Computed values

CaMgBiBr in R-3m by rVV10 -> volume 30.9 Å³ per atom
ScPdSi in P-6m2 by LDA -> volume 15.8 Å³ per atom
PtRbO₆Cl in P312, #149 by r²SCAN+D3(BJ)-ATM -> volume 14.5 Å³ per atom
yttrium indium aluminum sulfide Y₂InAlS₆ in R3, #146 by PBEsol -> volume 21.8 Å³ per atom
SiSn in P6̄m2, #187 by HSE06 -> volume 27.0 Å³ per atom
RuPt₂Al₄ intermetallic in R3̄m, #166 by HSE06 -> volume 15.0 Å³ per atom
strontium orthosilicate in P2₁/m, #11, P = 4 GPa by PBEsol -> volume 13.8 Å³ per atom
CaYIr₃Rh intermetallic in R3m, #160 by HSE06 -> volume 17.6 Å³ per atom
titanium niobium carbide Ti₂NbC in C2/m, #12 by HSE06 -> volume 14.1 Å³ per atom
Pt₃Pd intermetallic in Cmmm, #65 by PET-OMat-S (machine-learned potential) -> volume 15.5 Å³ per atom
W2RuNi in I4/mmm by HSE06 -> volume 13.8 Å³ per atom
Ti3N2O3 in Cmcm by r2SCAN -> volume 11.4 Å³ per atom
NiK₂Sr₂O₂Te₂ in I4/mmm, #139 by HSE06 (remark: not the ground state) -> volume 23.7 Å³ per atom
zinc metatitanate in Cmc2₁, #36, uniaxially strained by -1.5% along [010] by rigid-ion Morse (force field) (remark: doubtful: it relaxed to a cell whose proportions differ from the given one's by over 8%) -> volume 10.2 Å³ per atom
francium nickel hydride FrNiH in Cmcm, #63 by optB88-vdW -> volume 24.1 Å³ per atom
Cs₃TeO₄H in P4̄3m, #215 by r2SCAN -> volume 27.1 Å³ per atom
Cu2B2STeSe2 in C2 by r2SCAN -> volume 17.2 Å³ per atom
titanium trisulfide in Cmcm, #63 by PET-MAD-S 1.6+D3(BJ) (machine-learned potential) -> volume 18.6 Å³ per atom; vs expt.: TiS3 (P21/m): volume = 18.12 Å³/atom (293 K, diffraction)
mercury platinum chloride HgPtCl₆ in C2/m, #12, uniaxially strained by -3% along [001] by r²SCAN+D3(BJ) -> volume 24.3 Å³ per atom
potassium calcium phosphide KCaP in P6̄2m, #189 by PBEsol -> volume 27.1 Å³ per atom
MgLuY intermetallic in I4mm, #107 by PBEsol -> volume 27.0 Å³ per atom
magnesium cadmium zinc sulfide MgCdZnS₃ in R3m, #160 by SevenNet-0 (machine-learned potential) -> volume 23.1 Å³ per atom
rubidium potassium indium bromide Rb₂KInBr₄ in P2/m, #10, uniaxially strained by -1% along [001] by WC -> volume 37.7 Å³ per atom
Ti3Rh in Cmcm by r2SCAN -> volume 15.6 Å³ per atom